Calculated properties

* C28H12F4N4O2S2 (P-1), at 3 GPa: r2SCAN+D3(BJ) (remark: doubtful: two programs disagree under rVV10) me* 1.31 m_e
* HfAl2F8 (C2/m, #12): hybrid DFT (HSE06) (remark: doubtful: it includes the strain energy of another functional's geometry) formation energy per atom -3.46 eV/atom
* C12H8AgN5O3 (C2, #5): r2SCAN+D3(BJ) (remark: doubtful) me* 2.52 m_e
* alpha-tin monoxide (P4/nmm, #129), under uniaxial strain of +2.4% in the [110] direction: rVV10 volume per atom 18.9 Å³/atom; vs expt.: unstrained SnO (P4/nmm): volume 18.13 Å³/atom (296 K, diffraction)
* gamma-nickel, (110) in-plane biaxial strain of +0.5%: SevenNet-0 (machine-learned potential) volume per atom 10.8 Å³/atom; vs expt.: unstrained Ni (Fm-3m): volume 10.94 Å³/atom (293 K, diffraction)
* InGa2 (I4/mmm, #139): RPA@r2SCAN (remark: doubtful: it includes the strain energy of another functional's geometry) formation energy per atom 0.09 eV/atom
* CaCdPH (R-3m, #166): hybrid DFT (HSE06) me* 0.46 m_e
* GeN (Pnnm, #58): evGW0@r2SCAN (remark: doubtful: the result may owe much to the strain of another method's geometry) calculated minimum direct band gap 2.535 eV
* MgSn2Bi2 (R-3m, #166): PET-MAD-S 1.6 (machine-learned potential) formation energy per atom 0.01 eV/atom
* In2ScAlO6 (C2/m, #12): hybrid DFT (HSE06) calculated minimum direct band gap 3.244 eV, hole conductivity effective mass (directional harmonic mean) 1.481 m_e
* C8H14O4 (P1, #1): HSE06+D3(BJ) (remark: doubtful: the cell may not be fully relaxed) me* 6.01 m_e
* Ti6NbAl5 (P2/m, #10), P = 16 GPa: DFT (PBEsol) electronic DOS in a window of about ±0.4 eV centered on the Fermi energy 0.741 states/eV per atom